DFT results

With PBEsol, we obtain for Hf$_{Sc}$ in scandium orthoaluminate in R3c (substituted fraction x = 1/8) a net spin magnetization integrated over the cell of 1 Bohr magnetons and a maximum spin magnetic moment on a single atom of 0.135 Bohr magnetons.
With PBE+D3(BJ), we obtain for a neutral Li interstitial in BiTeCl in P63mc (under -1% of biaxial strain in the (0001) plane (on the ordered crystal's own axes), 24-atom cell) a maximum host-atom displacement of 0.182 Å.
Calculations on Pt$_{Li}$ (site 1 of 3) in MgLi$_{2}$Si in P$\bar{4}$3m (substituted fraction x = 1/16) with r²SCAN yield an energy of substitution of -0.76 eV.
Calculations on the (100) silicon(IV) oxide surface in Pna2$_{1}$ (5.1 Å thick) with PBEsol yield an IP of 8.40 eV. Experiment gives SiO2 (amorphous) an ionisation energy of 9.4 eV.
With vdW-DF-cx, we obtain for an isolated sheet of alpha-germanium(II) selenide in Pnma (3-layer-thick film) an electron affinity (EA) of 3.73 eV. Experimentally, GeSe (Pnma) has an electron affinity of 4.27 eV (ionisation energy less the band gap).
Calculations on a neutral Si-on-C antisite in Si5C3 in P-43m (32-atom cell) with HSE06 yield a calculated energy of the lowest unoccupied state relative to the highest occupied state of 0.000 eV.
Calculations on ordered Mg$_{0.25}$Zn$_{0.75}$O in Cm with PBE0@PBE yield a calculated band gap of 3.75 eV. As measured, Mg0.25Zn0.75O (alloy, wurtzite, P63mc) has a band gap of 3.8 eV (film, 300 K, optical absorption).
Calculations on the (11$\bar{2}$0) SnCdTe$_{3}$ surface in R3m (4.4 Å thick) with LDA (remark: doubtful: it includes the strain energy of another functional's geometry) yield a surface formation energy of 0.21 J/m².